First-principles data

| Crystal | Symmetry | Case | lab value | Method | Remark | Result |
|---|---|---|---|---|---|---|
| rhombohedral BeCdSSe | R3m, no. 160 | - | - | PW91 | - | formation energy -0.72 eV atom⁻¹ |
| rock-salt silver(I) chloride | - | - | a = 5.547 Å (sodium chloride structure), density 5.57 g/cm³ (NaCl type) | DFT-PBEsol | - | lattice parameter along the a axis 5.446 angstrom; volumetric mass density 5.893 g/cm3; avg. NN distance rNN 2.723 angstrom; mean interatomic distance between silver and its 6 nearest neighbouring atoms 2.723 angstrom |
| cristobalite-like boron phosphate | - | +1% biaxial strain in the (001) plane | unstrained BPO4 (I-4): volume 10.38 Å³/atom (diffraction) | DFT-PBEsol | - | average volume per atom 10.8 A^3/atom |
| cubic Cl₃HNa₄ | Pm3̄m, no. 221 | - | - | DFT-PBEsol | - | me* 0.61 m0 |
| trigonal AlBaGeH | P3m1, no. 156 | - | - | B3LYP | - | calculated Eg 1.70 eV |
| CsCl-type MgRh | Pm3̄m, no. 221 | - | - | DFT-r2SCAN | - | λe-ph 0.185; conduction-electron mean free path at 300 K 18.40 nm |
| D022 TaNi3 | I4/mmm | - | - | DFT-PBEsol | without LO-TO splitting | highest phonon wavenumber at q = 0 (without LO–TO splitting) 253 cm⁻¹ |
| tetragonal P₂Pd₂Sr | I4/mmm, no. 139 | - | Debye temperature 302 K (single crystal, calorimetric, relaxation calorimetry) | DFT-PBEsol | - | elastic stiffness constant C33 203.2 GPa; elastic stiffness constant C44 69.32 GPa; Poisson's ratio (Voigt–Reuss–Hill average) 0.294; polycrystalline P-wave velocity 5.267 km/s; polycrystalline transverse sound velocity 2.847 km/s; θD from the mean sound velocity 366.8 K |
| delafossite CuO₂Sc | R3̄m, no. 166 | +3% biaxial strain in the (10-10) plane, other dimensions held | - | DFT-PBEsol | - | avg. NN distance rNN 1.934 angstrom; min. Cu–1NN distance 1.867 angstrom; longest Cu–neighbour distance in the first coordination sphere 1.867 angstrom |
| trigonal GaN₂Y | P3m1, no. 156 | - | - | DFT-PBEsol | - | bulk modulus B0 130 GPa |
| Sr3CdO4 | Pm-3m | - | - | DFT-PBEsol | - | θD from the mean sound velocity 423.0 K |
| tetragonal CaCu₂ | I4/mmm, no. 139 | - | - | DFT-PBE | - | density of states within about 0.2 eV of the Fermi energy 0.419 states/eV per atom; Fermi-surface average of vF 5.878 10⁵ m/s |